| Compound | Symmetry | System | Method | Calculated bandgap energy [eV] | expt. |
|---|---|---|---|---|---|
| orthorhombic ordered Cs0.25K0.25Li0.5Cl | No. 65 | - | HISS+SOC | 6.06 | - |
| monoclinic Au5 Pd3 Pt4 | No. 8 | - | HSE12 | 0.00 | - |
| cubic aluminium nitride | No. 216 | ε = +4.5% along [001], all other strain components zero | MS-B86bl | 3.43 | unstrained AlN (zinc blende, F-43m): band gap = 5.34 eV (indirect) |
| PbNb2O6 | C2/m | - | PBEsol | 2.37 | - |
| monoclinic Al1 Cu1 Y1 | No. 12 | - | HSE06 | 0.00 | - |
| tetragonal ordered GaAs0.8Sb0.2 | No. 119 | - | r2SCAN | 0.58 | - |
| rhombohedral Pb1 S6 Se1 Zn6 | No. 160 | - | Hartree-Fock | 5.72 | - |
| rhombohedral Ba1 Na4 Sb2 | No. 166 | lattice parameters set to Na4BaAs2 values | evGW@r²SCAN | 2.05 | - |
| LaSe2 | C2/m | - | HISS | 2.35 | LaSe2 (P21/c): band gap = 1.06 eV (film, optical transmission) |
| Cd2HgS2Te | Imm2 | -1.5% biaxial strain in the (010) plane | PBEsol | 0.00 | - |
| orthorhombic Al1 B1 Ga2 P4 | No. 38 | - | r2SCAN | 1.21 | - |
| cubic In1 Zn1 | No. 227 | - | TPSS | 0.00 | - |